DFT results

Task: estimate the HSE06 result for LaZnSi [I-4m2] (at the lattice parameters of LaAuSi).
Answer: theoretical E$_{gap}$ 0.00 eV

Q: What does r2SCAN give for ordered In$_{0.5}$Al$_{1.5}$NAs [P3m1] ((11-20) biaxial strain, ε$_∥$ = +1%, ε$_⊥$ = 0)?
A: The density of states within about 0.2 eV of the Fermi energy is 0.058 states/eV per atom, the energy relative to the unstrained structure is 2.606 meV per atom and the average in-plane stress (tensile positive) is 2.319 GPa.

Task: estimate the PBEsol result for CaNi$_2$Ga [P6$_3$/mmc].
Answer: atomic volume 17.4 A^3/atom

Task: estimate the HSE06 result for InGa$_2$P$_2$As [P1].
Answer: density 4.731 g/cc, average nearest-neighbour interatomic distance 2.419 Å, unit cell dimension a 5.677 Å, b lattice parameter 5.690 Å, lattice constant c 8.959 Å and average distance between Ga and its 4 nearest neighbours 2.411 Å

Task: estimate the WC result for SrCaPt2Ge2Si4 [Amm2].
Answer: E$_f$ -0.69 eV/atom

Task: estimate the HSE06 result for Cs4Zn4As3P [Imm2].
Answer: density 4.738 g/cc, average nearest-neighbour interatomic distance 2.888 Å, unit cell dimension a 4.243 Å, b lattice parameter 23.56 Å, lattice constant c 7.354 Å and average distance between P and its 3 nearest neighbours 2.409 Å

Q: What does r2SCAN give for Li$_3$Y$_2$ScS$_3$Te$_3$ [P31m]?
A: The E$_f$ is -1.77 eV/atom.

Q: What does PBEsol give for FeCo5Te6 [R-3]?
A: The density of states within about 0.4 eV of the Fermi energy is 0.889 states/eV per atom, the polycrystalline shear modulus in the Voigt-Reuss-Hill approximation is 62.00 GPa, the Young's modulus (Voigt–Reuss–Hill average) is 161.7 GPa, the maximum phonon frequency at Γ (simulation cell) is 245.9 1/cm, the enthalpy of mixing ΔH$_{mix}$ from the P63/mmc end members CoTe and FeTe is 3.754 meV per atom and the Poisson's ratio (Hill) is 0.304.

Task: estimate the r2SCAN result for ZrTaB$_4$ [P6/mmm] (2/2 superlattice).
Answer: 300 K lattice-scattering resistivity in the basal plane 8.018 uOhm cm, phonon-induced electrical resistivity in the c direction at room temperature 18.05 uOhm cm, EPC constant λ 0.345 and electronic mean free path ℓ at room temperature 14.08 nm

Task: estimate the r2SCAN result for Cr$_3$WSb$_8$ [P422] (-3.6% biaxial strain parallel to (110)).
Answer: unit cell dimension a 6.589 Å, lattice constant c 5.763 Å, density 8.736 g/cc, average nearest-neighbour interatomic distance 2.832 Å, shortest bond length from Cr to its first coordination sphere 2.831 Å and maximum first-shell bond length around chromium 2.976 Å

Q: What does PBEsol give for CsRbAuF$_6$ [Cm] (+3% biaxial strain parallel to (010))?
A: The atomic volume is 18.9 A^3/atom.

Q: What does HSE06 give for Ba$_2$ZnO$_2$Br$_2$ [C2/m]?
A: The theoretical E$_{gap}$ is 5.19 eV.

Q: What does HSE06 give for Rh$_3$Zn$_2$Sb [P-3m1]?
A: The softest optical mode frequency at q = 0 (negative if unstable) is 115.3 1/cm.

Task: estimate the r2SCAN result for ZnNiH$_3$ [Pm-3m].
Answer: atomic volume 7.1 A^3/atom

Q: What does PET-MAD-S 1.6 (machine-learned potential) give for Sr$_5$MgSe$_6$ [C2/m]?
A: The polycrystalline shear modulus in the Voigt-Reuss-Hill approximation is 30.71 GPa, the Young's modulus (Voigt–Reuss–Hill average) is 75.85 GPa, the maximum phonon frequency at Γ (simulation cell) is 197.6 1/cm, the Poisson's ratio (Hill) is 0.235, the aggregate compressional wave velocity V$_P$ is 4.460 km s⁻¹ and the polycrystalline transverse sound velocity is 2.625 km s⁻¹.

Task: estimate the PBEsol result for Au2CuAl [Cmmm] (remark: doubtful: it relaxed to a cell whose proportions differ from the given one's by over 8%).
Answer: density of states within about 0.2 eV of the Fermi energy 0.281 states/eV per atom, Fermi-surface average of v$_F$ 11.02 10⁵ m/s, polycrystalline shear modulus in the Voigt-Reuss-Hill approximation 31.20 GPa, Young's modulus (Voigt–Reuss–Hill average) 87.81 GPa, Drude plasma energy ħω_p averaged over directions 8.057 eV and unscreened plasma energy in the basal plane 8.166 eV

Task: estimate the SCAN result for SrRuP [P4/nmm] (remark: doubtful: it includes the strain energy of another functional's geometry).
Answer: E$_f$ -0.94 eV/atom

Q: What does MACE-MPA-0 (machine-learned potential) give for W$_2$VMo [Fm-3m]?
A: The atomic volume is 15.3 A^3/atom.

Task: estimate the PBEsol result for YPdIn [P-62m] (remark: without LO-TO splitting).
Answer: highest optical phonon frequency at Γ 175 1/cm

Task: estimate the PBEsol result for Sc$_2$Mn$_3$RuSi$_4$ [C222] (remark: doubtful: it relaxed to a cell whose proportions differ from the given one's by over 8%).
Answer: net spin moment 0.60 Bohr magnetons per atom

Task: estimate the PBEsol result for Ag$_2$CuVTe$_4$ [P-42m] (remark: doubtful).
Answer: electron band mass 1.58 m₀

Q: What does mBEEF give for beta-wolfram (-0.75% biaxial strain parallel to (001))?
A: The atomic volume is 15.5 A^3/atom.
Measurements on unstrained W (Pm-3n) find a volume of 16.42 Å³/atom (diffraction).

Q: What does SevenNet-l3i5 (machine-learned potential) give for B$_4$PAs$_2$Sb [R3m] (-0.5% biaxial strain parallel to (11-20))?
A: The energy relative to the unstrained structure is 0.559 meV per atom and the average in-plane stress (tensile positive) is -1.260 GPa.

Q: What does HSE06 give for ZnCrF$_6$ [R-3] (-1.2% axial strain in the [0001] direction) (remark: without LO-TO splitting)?
A: The highest optical phonon frequency at Γ is 672 1/cm.

Q: What does PET-MAD-S 1.6 (machine-learned potential) give for Ba$_2$Ag$_2$AsBi [P-6m2]?
A: The E$_f$ is -0.86 eV/atom.

Task: estimate the SG4 result for CsAgSe [P4/nmm].
Answer: polycrystalline shear modulus in the Voigt-Reuss-Hill approximation 11.45 GPa, Young's modulus (Voigt–Reuss–Hill average) 28.65 GPa, C11 44.93 GPa, C12 5.84 GPa and C13 13.39 GPa

Task: estimate the rVV10 result for KTlPdCl$_3$Br [Pm].
Answer: electron band mass 0.80 m₀

Q: What does HISS give for CoRhIn$_2$O$_8$ [P-1]?
A: The highest spin magnetic moment among all atomic sites is 0.999 Bohr magnetons and the enthalpy of mixing ΔH$_{mix}$ from the P21/c end members RhInO$_4$ and CoInO$_4$ is -20.33 meV per atom.

Task: estimate the MACE-MPA-0 (machine-learned potential) result for Ba3Lu4O9 [R3] (-1.2% biaxial strain in the (10-10) plane).
Answer: atomic volume 16.2 A^3/atom
In the lab, unstrained Ba3Lu4O9 (R3) shows a volume of 16.24 Å³/atom (diffraction).

Task: estimate the r2SCAN result for Li$_3$AgBr$_4$ [I-42m].
Answer: density 3.549 g/cc, average nearest-neighbour interatomic distance 2.550 Å, unit cell dimension a 5.958 Å, lattice constant c 11.82 Å and avg. NN distance at the Br site (4 neighbors) 2.575 Å

Task: estimate the r2SCAN result for Ta$_3$Ti$_2$CN$_4$ [P-6m2].
Answer: net spin moment 0.13 Bohr magnetons per atom

Q: What does r2SCAN-L give for HfGaAl [P4/nmm]?
A: The density of states within about 0.2 eV of the Fermi energy is 0.388 states/eV per atom.